DFT results

As measured, WS2 (P63/mmc) has a highest zone-centre phonon of 438 cm⁻¹ (at 300 K, by infrared reflectance, on a pressed pellet). We ran PET-OMAD-S+D3(BJ) (machine-learned potential) on WS2 (P63/mmc) (+2% uniaxial strain along [11-20]) (remark: without LO-TO splitting) and found that its top zone-centre optical mode is 435 cm-1. When Sc$_2$MgTl (Fm$\bar{3}$m, no. 225) (on the lattice of Li2MgTl) is calculated with PET-OMat-S (machine-learned potential) (remark: without LO-TO splitting), the top zone-centre optical mode is 301 cm-1. We ran PBEsol on perovskite Ti$_3$AlN (at 1.5 GPa) (remark: without LO-TO splitting) and found that its top zone-centre optical mode is 659 cm-1. When Fe3Mn2Ni7 (Pmmm) is calculated with MACE-MPA-0 (machine-learned potential) (remark: without LO-TO splitting), the top zone-centre optical mode is 272 cm-1. We ran rigid-ion Morse (force field) on LiAlO2 (P63/mmc) (remark: without LO-TO splitting) and found that its top zone-centre optical mode is 1147 cm-1. We ran SevenNet-0 (machine-learned potential) on Ti$_3$NbSi$_8$ (Amm2, no. 38) (remark: without LO-TO splitting) and found that its top zone-centre optical mode is 369 cm-1. We ran r²SCAN on CoAl3 (Pm-3m) (+3% uniaxial strain along [111], other dimensions held) (remark: without LO-TO splitting) and found that its top zone-centre optical mode is 423 cm-1. We ran r²SCAN on ordered ScIn$_{0.5}$Ga$_{0.5}$O$_3$ (R3, no. 146) (+3% uniaxial strain along [1-100], other dimensions held) (remark: without LO-TO splitting) and found that its top zone-centre optical mode is 621 cm-1. When ordered Si$_{0.25}$Ge$_{0.75}$ (P$\bar{6}$m2, no. 187) (-1% uniaxial strain along [1-100]) is calculated with PBEsol (remark: without LO-TO splitting), the top zone-centre optical mode is 451 cm-1. We ran PET-OMAD-S (machine-learned potential) on Bi4P (I4/mmm) (remark: doubtful: it relaxed to a cell whose proportions differ from the given one's by over 8%; without LO-TO splitting) and found that its top zone-centre optical mode is 88 cm-1. We ran SevenNet-0 (machine-learned potential) on Ge$_{11}$C (P3m1, no. 156) (remark: without LO-TO splitting) and found that its top zone-centre optical mode is 537 cm-1. As measured, unstrained ZnS (F-43m) has a highest zone-centre phonon of 277.5 cm⁻¹ (16 K, Raman scattering). When 4H-ZnS (P6$_3$mc, no. 186) (+1.5% biaxial strain in the (0001) plane, other dimensions held) is calculated with PBEsol (remark: without LO-TO splitting), the top zone-centre optical mode is 327 cm-1.